DFT results

* tetragonal Mn2RbCs2F7 (I4/mmm): r2SCAN+U mean atomic volume 17.9 Å3/atom
* tetragonal PdNiLaSb2 (P4/nmm): r2SCAN meta-GGA mean atomic volume 21.4 Å3/atom
* orthorhombic Tl3SbO7 (Cmcm): r2SCAN meta-GGA mean atomic volume 13.3 Å3/atom
* tetragonal Al8Cu4Ho (I4/mmm): r2SCAN meta-GGA mean atomic volume 14.9 Å3/atom
* cubic TlNa6Br8 (Fm-3m): r2SCAN+rVV10 mean atomic volume 27.4 Å3/atom
* tetragonal CuRhSrAs2 (I-4m2): r2SCAN meta-GGA mean atomic volume 19.5 Å3/atom
* orthorhombic IrNiMnNb (Pmmm): r2SCAN meta-GGA mean atomic volume 13.8 Å3/atom
* monoclinic SmLa2K3S6 (C2/m): r2SCAN+rVV10 mean atomic volume 28.0 Å3/atom
* Tutton salt Rb2Cu(SO4)2·6H2O: r2SCAN+U mean atomic volume 11.0 Å3/atom [lab value: volume 11.08 Å³/atom (298 K, diffraction)]
* Ti6CoS2 (P-62m): r2SCAN meta-GGA mean atomic volume 14.4 Å3/atom
* monoclinic Fe6Ge5 (C2/m): r2SCAN meta-GGA mean atomic volume 13.2 Å3/atom
* monoclinic Zr2RhTe4 (C2/m): r2SCAN+rVV10 mean atomic volume 25.1 Å3/atom
* rhombohedral Sn4RhS8 (R-3m): r2SCAN meta-GGA mean atomic volume 22.2 Å3/atom
* monoclinic Pt2Co (Cm): r2SCAN meta-GGA mean atomic volume 14.2 Å3/atom
* trigonal PuTlKBr6 (P-31c): r2SCAN+rVV10 mean atomic volume 37.9 Å3/atom
* tetragonal ScCs2Br5 (I4mm): r2SCAN+rVV10 mean atomic volume 39.6 Å3/atom
* cubic GaWFe2 (Fm-3m): r2SCAN meta-GGA mean atomic volume 12.9 Å3/atom
* monoclinic NpBa2Cs2O6 (C2/m): r2SCAN meta-GGA mean atomic volume 23.4 Å3/atom
* monoclinic Au2EuCe (P2_1/m): r2SCAN meta-GGA mean atomic volume 26.9 Å3/atom
* Ca2MgAu6 (P-3m1): r2SCAN meta-GGA mean atomic volume 20.7 Å3/atom
* cubic Ir2Ta4N (Fd-3m): r2SCAN meta-GGA mean atomic volume 15.0 Å3/atom
* V2CrIr5 (Pbam): r2SCAN meta-GGA mean atomic volume 13.8 Å3/atom
* Nb3SeICl6 (P3m1): r2SCAN+rVV10 mean atomic volume 24.2 Å3/atom
* monoclinic SnBi2Cs2S6 (C2/m): r2SCAN+rVV10 mean atomic volume 30.8 Å3/atom